formula	symmetry	functional	remark	theoretical band gap [eV]	expt.
monoclinic PbVO<sub>3</sub>Cl	C2/m	r²SCAN+rVV10	-	1.9	PbVO3Cl (Pnma): band gap = 2.25 eV (powder, diffuse reflectance)
triclinic K<sub>2</sub>H<sub>7</sub>F<sub>9</sub>	P1	HSE06	-	9.4	-
triclinic trizinc diphosphate	P-1	r²SCAN+rVV10	-	3.9	-
tetragonal ordered YOBr<sub>0.5</sub>Cl<sub>0.5</sub>	P4mm	r²SCAN+rVV10	-	5.2	-
KMgH3	Pm-3m	HSE06	-	3.6	-
InVO4	Cmcm	HSE06	-	4.7	-
MgRh2Ge	Fm-3m	r2SCAN	-	0.0	-
tetragonal La<sub>2</sub>Os	I4/mmm	PBE	-	0.0	-
hexagonal TcCoAl<sub>4</sub>	P6<sub>2</sub>22	r2SCAN	-	0.2	-
tetragonal Er<sub>5</sub>Pt<sub>3</sub>	I4/mcm	r2SCAN	4f levels left out	0.0	-
tetragonal thorium oxide selenide	P4/nmm	HSE06	-	1.6	band gap = 1.65 eV (single crystal, single-crystal optical absorption)
tetragonal Li<sub>4</sub>UO<sub>5</sub>	I4/m	HSE06	-	4.0	-
monoclinic Zn<sub>2</sub>Ga<sub>2</sub>S<sub>5</sub>	C2	HSE06	-	3.4	-
tetragonal AcAgTe<sub>2</sub>	P-42<sub>1</sub>m	HSE06	-	1.8	-
tetragonal SrLaAl<sub>6</sub>	P4/nmm	r2SCAN	-	0.0	-
TlAlO2	Ima2	HSE06	-	3.7	-
Cu3TaTe4	P-43m	HSE06	-	1.7	-
monoclinic Pb<sub>2</sub>Bi<sub>2</sub>O<sub>2</sub>S<sub>3</sub>	C2/m	HSE06	-	1.6	-
monoclinic LiMg<sub>6</sub>Zn<sub>2</sub>ScO<sub>10</sub>	C2/m	r2SCAN	-	4.5	-
trigonal HfBrCl	P-3m1	HSE06+D3	-	1.2	-
monoclinic Si<sub>4</sub>O<sub>7</sub>Br<sub>2</sub>	C2	HSE06	-	6.5	-
cubic TiPdGe	F-43m	r2SCAN	-	0.8	-
monoclinic NaAgCrO<sub>5</sub>	C2/c	r²SCAN+U	-	0.0	-
cubic K<sub>2</sub>Pb<sub>2</sub>S<sub>3</sub>	I2<sub>1</sub>3	r2SCAN	-	1.9	-